Simulation summary

Sc3BiSeTe5 in Cm, #8 (biaxially strained by +2% in the (100) plane) was studied in rVV10, where its volume equals 31.8 Å³/atom.
CuC2As3 in Cmcm, #63 was studied in HSE06+D3(BJ), where its volume equals 15.0 Å³/atom.
tin carbide (Sn2C) in I-4m2, #119 was studied in PET-MAD-S 1.6 (machine-learned potential), where its volume equals 21.6 Å³/atom.
Within MACE-MPA-0 (machine-learned potential), Ba2Mg3CdSb4 in C222 is found to have a volume of 31.6 Å³/atom.
Experimentally, BAs (F-43m) at ambient pressure has a volume of 13.63 Å³/atom (diffraction). Within r2SCAN, cubic BAs in F-43m (at 12 GPa) is found to have a volume of 12.7 Å³/atom.
Experimentally, RuTi (Pm-3m) has a volume of 14.42 Å³/atom (diffraction). B2 RuTi in Pm-3m, #221 was studied in PET-OMAD-S (machine-learned potential), where its volume equals 14.1 Å³/atom.
magnesium cadmium zinc sulfide (Mg3Cd2ZnS6) in P-4m2, #115 was studied in r2SCAN, where its volume equals 23.0 Å³/atom.
the Ta-Mo-Ru-Ir compound TaMoRu3Ir3 in P-6m2, #187 was studied in PBEsol, where its volume equals 14.2 Å³/atom.
ScTiRh in P4/nmm was studied in PET-OMAD-S (machine-learned potential), where its volume equals 17.0 Å³/atom.
As measured, Te (P3121) has a volume of 33.77 Å³/atom (diffraction). Te in P3121 was studied in r2SCAN+D3(BJ), where its volume equals 34.1 Å³/atom.
Within HSE06, ordered Si0.25Ge0.75O2 in P1, #1 is found to have a volume of 16.4 Å³/atom.
ordered In0.5Al0.5P0.5As0.5 in P-4m2, #115 was studied in r2SCAN, where its volume equals 24.2 Å³/atom.